Simulation summary

Compound  Space group  Case  experiment  Functional  Remark  Result
Ti2CoNiSi2  R3m  +2% biaxial strain in the (0001) plane  -  r2SCAN meta-GGA  -  a-axis length 3.931 angstrom; c-axis length 19.85 angstrom; ρ 5.055 g/cm³; mean distance to the closest neighbouring atom 2.357 angstrom; shortest Ni–X distance (X in the first shell) 2.352 angstrom; d<sub>max</sub> from Ni to its first coordination shell 2.414 angstrom
tetragonal ordered Cd<sub>0.2</sub>Hg<sub>0.8</sub>Se  I-4, no. 82  -1.5% biaxial strain in the (001) plane  -  r2SCAN meta-GGA  -  a-axis length 9.628 angstrom; c-axis length 6.321 angstrom; ρ 7.424 g/cm³; mean distance to the closest neighbouring atom 2.664 angstrom; shortest Se–X distance (X in the first shell) 2.655 angstrom; d<sub>max</sub> from Se to its first coordination shell 2.677 angstrom
rhombohedral RuNi<sub>3</sub>Cu<sub>3</sub>Al  R3m, no. 160  -  -  r2SCAN meta-GGA  -  a-axis length 4.041 angstrom; c-axis length 19.70 angstrom; ρ 8.843 g/cm³; mean distance to the closest neighbouring atom 2.430 angstrom
CrHfF6  I4/mmm  at 9 GPa  -  DFT (PBEsol)  -  a-axis length 5.503 angstrom; c-axis length 8.129 angstrom; ρ 4.647 g/cm³; mean distance to the closest neighbouring atom 1.935 angstrom; shortest Cr–X distance (X in the first shell) 1.929 angstrom; d<sub>max</sub> from Cr to its first coordination shell 1.929 angstrom
monoclinic BaSrNH  Cm, no. 8  -2% biaxial strain in the (010) plane  -  r2SCAN meta-GGA  -  a-axis length 6.513 angstrom; b lattice parameter 11.55 angstrom; c-axis length 6.587 angstrom; ρ 4.825 g/cm³; mean distance to the closest neighbouring atom 2.612 angstrom; shortest N–X distance (X in the first shell) 2.539 angstrom
C38H40Cl6N6O2S2  P-1  at 0.5 GPa  C38H40Cl6N6O2S2 (P-1): a = 8.365, b = 10.028, c = 14.09 Å (single crystal, 173 K, single-crystal X-ray diffraction, on the paper's own axes)  rVV10  doubtful  a-axis length 8.056 angstrom
Cu2Ag7  P-31m  at 12 GPa  -  r2SCAN meta-GGA  -  a-axis length 4.791 angstrom; c-axis length 6.690 angstrom; ρ 11.02 g/cm³; mean distance to the closest neighbouring atom 2.693 angstrom; shortest Ag–X distance (X in the first shell) 2.691 angstrom; d<sub>max</sub> from Ag to its first coordination shell 2.847 angstrom
orthorhombic Mn<sub>2</sub>Fe<sub>5</sub>Ni  Imm2, no. 44  -  -  DFT (PBEsol)  -  a-axis length 2.432 angstrom; b lattice parameter 15.62 angstrom; c-axis length 4.260 angstrom; ρ 9.192 g/cm³; mean distance to the closest neighbouring atom 2.378 angstrom